According to HSE06, Li2YGaTe4 [I-4] (remark: doubtful: it includes the strain energy of another functional's geometry) has an E_f of -1.0 eV per atom.
At the r2SCAN+D3(BJ) level, 2H-SnS2 [P-3m1] (-1.5% biaxial strain in the (0001) plane) shows a calculated smallest direct gap of 2.260 eV. In experiments on unstrained SnS2 (P-3m1), the smallest direct gap is 2.88 eV (optical measurement).
According to r2SCAN, Al₄SiC₄ [P6₃mc] (+2% uniaxial strain parallel to [11̄00]) (remark: without LO-TO splitting) has a highest phonon wavenumber at q = 0 (without LO–TO splitting) of 916 cm^-1.
At the HSE06 level, BaCdBO₃F [P6̄] shows a calculated E_g of 4.4 eV.